Calculated properties

NbMo (Cmmm) | r²SCAN | density 9.398 g/cm³ | mean distance to the nearest neighbour 2.770 Å | lattice constant a 3.224 Å | lattice constant b 4.595 Å | lattice constant c 4.505 Å | shortest distance from Mo to another atom 2.770 Å
NbW4TiC6 (P-6m2) | GGA-PBEsol | elastic constant C13 160.8 GPa | elastic constant C33 853.1 GPa | elastic constant C44 157.7 GPa | largest spin moment on one atom 0.304 μB | Poisson's ratio (Hill average) 0.260 | longitudinal speed of sound in a polycrystal 7.003 km/s
Sn5STe4 (C2/m) | SevenNet-l3i5 (machine-learned potential) | energy of formation -0.3 eV per atom
In2ScAl2N5 (R3m) | GGA-PBEsol | mean electron mass 0.20 electron masses
Ta2GaC (R-3m) | GGA-PBEsol | density of states within about 0.2 eV of the Fermi level 0.458 states/eV per atom | mean Fermi velocity 5.103 10⁵ m/s | Drude plasma energy (mean over directions) 5.209 eV | Drude plasma energy (in the basal plane) 5.302 eV | Drude plasma energy (along c) 5.020 eV | resistivity times mean free path, ρλ (mean over directions) 11.35 10⁻¹⁶ Ω m²
CaBi2HfO6 (R3), -2.4% biaxial strain in the (0001) plane | HSE (remark: without LO-TO splitting) | top optical phonon 679 cm⁻¹
In4GaP5 (R3m) | HSE (remark: doubtful: it includes the strain energy of another functional's geometry) | energy of formation -0.3 eV per atom
PtPdNi2Si2 (P4mm) | r²SCAN | lattice constant a 3.542 Å | lattice constant c 6.022 Å | density 10.44 g/cm³ | mean distance to the nearest neighbour 2.319 Å
CsYSe2 (R-3m) | vdW-DF-C09 | volume 31 Å³ per atom
ZnCdBr4 (P2221) | r2SCAN+D3(BJ)-ATM | computed band gap 3.5 eV
Cd3SnSe4 (I-42m), on the lattice of Cd3ZnSe4 | LDA | lowest optical phonon at the zone centre (negative if imaginary) -50.70 cm⁻¹
SrTe (Pm-3m), on the lattice of BaTe | evGW@r2SCAN | computed smallest direct gap 2.011 eV [experimental value: unstrained SrTe (Fm-3m): smallest direct gap = 3.6 eV (optical spectroscopy)]
Sc2Ru3Ga (Cmmm), on the lattice of Sc2Ru3Sn | OFR2 | computed band gap 0.0 eV
CaI2 (P-62m) | r2SCAN+D3(BJ)-ATM | energy of formation -1.9 eV per atom [experimental value: CaI2 (P-3m1): formation enthalpy = -533.5 kJ/mol, or -1.843 eV/atom (single crystal, 298 K)]
β-GaN, +1.2% biaxial strain in the (110) plane | GFN1-xTB (tight binding) | energy relative to the unstrained cell 2.294 meV/atom | mean in-plane stress, positive in tension 2.318 GPa
γ-TaNO, +2.4% biaxial strain in the (100) plane | r2SCAN+SOC | volume 14 Å³ per atom [experimental value: unstrained TaNO (C2/m): volume = 13.51 Å³/atom (diffraction)]
In4GaPAs4 (Imm2) | r²SCAN | volume 27 Å³ per atom
V2CN (P3m1), on the lattice of Ta2CN | TPSS | net moment 0.7 μB per atom
CdZn3Te4 (P-4m2), +1.6% biaxial strain in the (001) plane, other dimensions held | MN15-L | computed smallest direct gap 1.472 eV
CsRbH2Te2 (Pm), on the lattice of CsRbH2Se2 | EV93 | mean electronic relative permittivity 3.442 | long-wavelength refractive index (mean over directions) 1.855
K2CdSiS4 (I-42m) | DD-RSH-CAM | computed band gap 4.9 eV
TaNb3AsSb3 (Pmm2) | GGA-PBEsol (remark: without LO-TO splitting) | top optical phonon 251 cm⁻¹
TiPtCu2 (I4/mmm) | PBEsol+SOC | density of states within about 0.2 eV of the Fermi level 0.672 states/eV per atom | mean Fermi velocity 3.031 10⁵ m/s
BaSrY2Se6 (Cm) | r²SCAN | volume 33 Å³ per atom